formula & space group & system & functional & remark & volume [Å³ per atom] & measured \\
\hline
InNTi$_2$ & R3m & (11$\bar{2}$0) plane strained biaxially by -1.5% & PET-OMAD-S (machine-learned potential) & - & 13.8 & - \\
Hf$_2$IrMn$_3$ & R$\bar{3}$m & ↑↑↓ & PBEsol & - & 14.4 & - \\
LiNaO$_2$Zn & P3m1 & uniaxially strained by -1.2% along [0001] & MACE-MPA-0 (machine-learned potential) & - & 11.2 & - \\
Li$_7$NbO$_6$ & R3 & (11$\bar{2}$0) plane strained biaxially by +1% & MACE-MPA-0 (machine-learned potential) & - & 9.7 & - \\
In$_3$Rh & P4$_2$/mnm & under 8 GPa pressure & PBEsol & - & 20.1 & - \\
Co8NiPd & P3m1 & - & PBEsol & - & 10.9 & - \\
Co$_3$Fe & Pmmn & - & PBEsol & - & 10.3 & - \\
Ga$_5$InP$_2$Sb$_4$ & P3m1 & under 4 GPa pressure & MACE-MPA-0 (machine-learned potential) & - & 26.1 & - \\
CH4N2Se & Pmc21 & - & r2SCAN+D3(BJ) & - & 11.6 & - \\
Ge$_5$Pb & P2$_1$/m & - & PBEsol & - & 25.6 & - \\
Ga$_2$Mg$_6$Zn & P$\bar{6}$2m & - & HSE06 & - & 19.9 & - \\
HfZr3Ni2Ge2Si2 & Cm & at 2.5 GPa & PBEsol & - & 15.7 & - \\
OSc$_6$ & P$\bar{3}$1m & (0001) plane strained biaxially by -1.2% & MS1 & - & 21.0 & - \\
TiNb3CN3 & R3m & -1.5% biaxial strain in the (10-10) plane & PBEsol & - & 10.2 & - \\
SeSnTe$_5$Zn$_5$ & Cm & - & PET-OMAD-S (machine-learned potential) & - & 27.9 & - \\
TiS$_2$ (titanium disulfide) & R$\bar{3}$m & under 1 GPa pressure & LDA & - & 18.8 & TiS2 (C2/m) at ambient pressure: volume = 39.12 Å³/atom (diffraction) \\
Cd$_2$Mg$_3$Se$_6$Zn & P3m1 & - & HSE06 & - & 26.7 & - \\
AlBaInPo$_4$ & P4$_2$22 & - & SOGGA & - & 36.4 & - \\
InAl2C & P63/mmc & - & OFR2 & - & 14.7 & - \\
AlGaMg$_6$Pd$_2$ & Pmm2 & uniaxially strained by -1% along [010] & HSE06 & - & 19.1 & - \\
MoAu3 & Pmmn & - & SevenNet-0 (machine-learned potential) & doubtful: it relaxed to a cell whose proportions differ from the given one's by over 8% & 17.9 & - \\
La$_3$MgN & Pmmm & - & HSE06 & - & 28.4 & - \\
CsRbHgTe & P4/nmm & - & HSE06 & - & 43.9 & - \\
Cd$_4$S$_2$SeTe & Amm2 & (100) plane strained biaxially by +0.8% & Stillinger-Weber (force field) & - & 27.9 & - \\
Co$_{10}$CuFe & Cm & - & PBEsol & - & 10.5 & - \\
InPSn & I4mm & - & PBEsol & - & 22.2 & - \\
Mo3Cr2 & P4/mmm & +1.2% uniaxial strain along [001] & r²SCAN & - & 14.1 & - \\
Zn5S3Se2 & R3m & -0.75% uniaxial strain along [0001] & r²SCAN & - & 20.7 & - \\
Pt$_5$Ta & C2/m & - & HSE06 & - & 15.4 & - \\
Fe$_2$PdPt$_6$ & C2/m & - & EAM (force field) & - & 14.0 & - \\
Ga$_2$InSe$_2$Te & P3m1 & - & MACE-MPA-0+D3(BJ) (machine-learned potential) & - & 28.0 & - \\
Ag$_4$AlCu$_3$ & I4/mmm & - & PBEsol & - & 14.4 & - \\